Calculated properties

1. ordered AlP<sub>0.625</sub>Sb<sub>0.375</sub> in Pm, +1.5% biaxial strain parallel to (010): hybrid DFT (HSE06) calculated minimum direct energy gap 1.120 eV, strain energy per atom 5.046 meV per atom, average in-plane normal stress (+ tensile, − compressive) 2.276 GPa
2. Li<sub>2</sub>GeSSe<sub>2</sub> in Imm2: PET-MAD-S 1.6 (machine-learned potential) (remark: doubtful: the cell is unstable against strain in DFT) Voigt–Reuss–Hill shear modulus 11.74 GPa, VRH Young's modulus 31.59 GPa, Voigt-Reuss-Hill Poisson ratio ν<sub>VRH</sub> 0.346, polycrystalline longitudinal sound velocity 3.811 km s⁻¹, transverse wave speed c<sub>T</sub> in a polycrystalline solid 1.851 km s⁻¹, Debye temperature from elastic constants 219.8 K
3. Nb2MoZn in P4/mmm, -2.25% uniaxial strain along [110]: hybrid DFT (HSE06) (remark: without LO-TO splitting) highest-frequency Γ mode without LO–TO splitting 260 cm-1
4. RaIn2H6 in R3m: DFT (r2SCAN) (remark: without LO-TO splitting) highest-frequency Γ mode without LO–TO splitting 1674 cm-1
5. NaRb<sub>5</sub>O<sub>2</sub>Te in P4/mmm: LAK ΔH<sub>f</sub> -1.17 eV/atom
6. Al<sub>2</sub>InP<sub>3</sub> in Cc: DFT (r2SCAN) orientationally averaged electronic relative permittivity ε<sub>r</sub>,∞ 8.012, direction-averaged n(0) 2.831
7. NbP<sub>2</sub> in Immm: MS0 volume per atom 16.2 Å3/atom
8. α-Ga<sub>2</sub>O<sub>3</sub> in R-3c, -2.4% biaxial strain parallel to (10-10): SevenNet-0 (machine-learned potential) volume per atom 9.8 Å3/atom [expt.: unstrained Ga2O3 (C2/m): volume 10.44 Å³/atom (273 K, diffraction)]
9. LiCsSeO<sub>4</sub> in F-43m: AFQMC cohesive energy E<sub>c</sub> 3.900 eV/atom
10. Al<sub>5</sub>RhW<sub>4</sub> in P4/m: DFT-PBEsol B<sub>0</sub> 189 GPa
11. NbHfPb<sub>2</sub>O<sub>6</sub> in R3m: HSE03 (remark: doubtful: a missing or small moment may come from starting with too little spin, or none) calculated E<sub>g</sub> 0.00 eV
12. Ga<sub>2</sub>MnSO<sub>3</sub> in P1: DFT (r2SCAN) (remark: not the ground state; doubtful) direction-averaged hole mass m<sub>h</sub> (harmonic mean) 2.123 m₀